Simulation summary

compound, symmetry, system, experiment, functional, result
NbWS4, -, "sheet, -2% in-plane uniaxial strain perpendicular to the shortest lattice vector", -, DFT-PBEsol, N(E) within ~0.2 eV of E_F 0.466 states/eV per atom; strain energy per atom 4.587 meV per atom; uniaxial stress (tension positive) -2.413 N/m
ThAu2Al2, P4/nmm, +0.75% (110) biaxial strain, -, PET-OMat-S (machine-learned potential), V/N 21 Å3/atom
ordered CdS0.5Se0.5, Cm, shear strain of +4.5% between the [100] and [010] directions, -, GLLB-SC, electron effective mass 0.13 m₀
CdPSe3, -, "sheet, biaxially strained in plane by +2%", -, HSE06@PBE, EA 4.1 eV
HT-clinoenstatite MgSiO3, -, -1% [010] uniaxial strain, unstrained MgSiO3 (Pbca): volume = 10.39 Å³/atom (diffraction), DFT-PBEsol, V/N 11 Å3/atom
ordered W0.5Mo0.5O3, Imma, shear strain of +5.4% between the [010] and [001] directions, -, PBE0@PBE, theoretical smallest valence-to-conduction band gap at the same k-point 2.391 eV
Cr4ZnSnC2, P-6m2, -, -, DFT (LDA), N(E) within ~0.2 eV of E_F 0.878 states/eV per atom; spin polarization near the Fermi level -2.74 %; largest on-site spin moment 0.920 Bohr magnetons
NbN, P6_3/mmc, same cell size and shape as ZrN, -, MS2, N(E) within ~0.2 eV of E_F 0.281 states/eV per atom